Simulation summary

formula  symmetry  case  functional  remark  result  experiment
BaTa4O6  P4/mmm, tetragonal  -  GGA-PBEsol  -  bulk modulus K 221 GPa  -
Pb4SSe2Te  R3m  R3m order with 10% unlike pairs  r2SCAN meta-GGA  -  ΔE_f -0.63 eV atom⁻¹  -
Ag2MnSeO6  R3  -  GGA-PBEsol  -  ΔE_f -0.84 eV atom⁻¹  -
A15 Nb3In  -  +1.5% uniaxial deformation along [110], cell otherwise fixed  MS1  -  theoretical bandgap energy 0.00 eV  unstrained Nb3In (Pm-3n): band gap 0 eV (a metal, no gap)
AlGaP2Te4Se4  P1  -  HSE06 hybrid DFT  -  largest Se–ligand distance in the first coordination shell 2.444 Å  -
Pb3CdSnTe5  R3m, rhombohedral  -  SCAN  -  theoretical smallest valence-to-conduction band gap at the same k-point 0.724 eV  -
ruthenium tetroxide  I-42m, tetragonal  -  LDA+U  -  volume 13.2 Å³/atom  -
NbWPt6  P4/mmm, tetragonal  -  GGA-PBEsol  -  average DOS within approximately ±0.2 eV of the Fermi level 1.508 states/eV per atom  -
CoIn6  P4/mmm, tetragonal  ε_[100] = +1%, uniaxial  r2SCAN meta-GGA  -  volume 23.2 Å³/atom  -
HfVSb  I4/mmm, tetragonal  -  DFT-LDA  -  volume 18.3 Å³/atom  -
BaNi2Si  R3m  -  r2SCAN meta-GGA  -  average DOS within approximately ±0.2 eV of the Fermi level 0.791 states/eV per atom  -
Y9Al3SO2  P-3m1, trigonal  ε_[0001] = -0.75%, uniaxial  HSE06 hybrid DFT  -  theoretical bandgap energy 0.00 eV  -
tellurantimony (antimony telluride)  -  -  rev-vdW-DF2  -  volume 32.7 Å³/atom  volume 31.24 Å³/atom (diffraction)
xenon  P6_3/mmc, hexagonal  -  SCAN+rVV10  -  volume 57.7 Å³/atom  -
Pt2Co3Ni2Al7  P2/m  -  SevenNet-l3i5 (machine-learned potential)  -  volume 12.7 Å³/atom  -
Fr2NiH4  I4/mmm, tetragonal  at p = 4.5 GPa  r2SCAN meta-GGA  -  volume 19.4 Å³/atom  -
ZrSiSe4  I4_1/a, tetragonal  -  SevenNet-l3i5 (machine-learned potential)  without LO-TO splitting  maximum zone-center phonon frequency (no LO-TO splitting) 342 cm-1  -
NbAl3CN3  P3m1, trigonal  -  r2SCAN meta-GGA  -  average DOS within approximately ±0.2 eV of the Fermi level 0.243 states/eV per atom  -
CoPd3Au2Sn8  Pm  -  HSE06 hybrid DFT  -  ΔE_f -0.30 eV atom⁻¹  -
EuAuZn2Ge  I4mm, tetragonal  -  PET-OMat-S (machine-learned potential)  -  wavenumber of the lowest-lying optical phonon at the Brillouin zone centre (negative if imaginary) 64.50 cm-1  -
SrBi2S4  R3m, rhombohedral  R3m configuration, 10% heteroatomic pairs  rev-vdW-DF2  -  relative energy vs. the R-3m ordering with 40% heteroatomic pairs 100.9 meV per atom  -
GeSn4S2Te3  I4/mmm, tetragonal  -  HSEsol  -  theoretical bandgap energy 0.00 eV  -
Y2WO6  C2/m  -  GGA-PBEsol  doubtful  electron effective mass m* 1.43 m0  -
In3Ga4P4As3  R3m  -1.5% biaxial strain in the (0001) plane  HSE06 hybrid DFT  -  volume 23.3 Å³/atom  -